## rhombohedral Cu2HfBr6 (R-3)
OFR2 results
cell volume per atom: 26.1 A^3/atom

## trigonal In2SiGeO6 (P31m)
WC results
cell volume per atom: 14.3 A^3/atom

## orthorhombic MoWGe4 (Cmmm)
WC results
cell volume per atom: 15.0 A^3/atom

## LaAuOS (Cmme)
DFT-r2SCAN results
remark: doubtful
electron effective mass m*: 0.37 mₑ

## trigonal Fe5In (P-3m1)
DFT-r2SCAN results
mass per unit volume: 8.277 g/cm3
mean nearest-neighbour distance: 2.484 Å
unit-cell parameter a: 4.169 Å
cell parameter along the c axis: 5.252 Å
mean distance d_avg of the 14 nearest atoms from the In site: 2.779 Å

## rhombohedral CdPtH6 (R-3)
DFT-HSE06 results
electron effective mass m*: 0.32 mₑ

## trigonal CsScCdCl6 (P312)
PET-MAD-S 1.6 (machine-learned potential) results
C44: 8.19 GPa
Poisson's ratio from the Hill-averaged bulk and shear moduli: 0.315
polycrystalline longitudinal sound velocity: 3.161 km/s
shear sound speed (polycrystalline): 1.642 km/s
Debye characteristic temperature from elastic data: 170.1 K

## trigonal HfW2O8 (P-3m1), +1.6% biaxial strain in the (0001) plane, other dimensions held
rVV10 results
remark: doubtful: it relaxed to a cell whose proportions differ from the given one's by over 8%
calculated E_g: 3.64 eV

## wurtzite CdS (P63mc), at 1.5 GPa
mBEEF results
cell volume per atom: 25.2 A^3/atom
lab value: CdS (P63mc) at ambient pressure: volume = 25.12 Å³/atom (diffraction)

## GaAl4N2P3 (I-4m2), +1.6% biaxial strain in the (001) plane
DFT-r2SCAN results
calculated E_g: 0.42 eV

## orthorhombic BaSrCu3O5 (Amm2)
DFT-PBEsol results
average DOS within approximately ±0.4 eV of the Fermi level: 0.282 states/eV per atom
shear modulus (VRH average): 46.11 GPa
E_VRH: 121.1 GPa
maximum zone-centre vibrational frequency of the computational cell: 600.5 cm⁻¹
mixing energy relative to Sr2Cu3O5 and Ba2Cu3O5 in the Cmmm structure: 12.65 meV per atom
Poisson's ratio from the Hill-averaged bulk and shear moduli: 0.313

## rhombohedral BaAuZn2 (R3m), on the lattice of BaCuZn2
DFT-r2SCAN results
mean nearest-neighbour distance: 2.748 Å
mean distance d_avg of the 6 nearest atoms from the Au site: 2.637 Å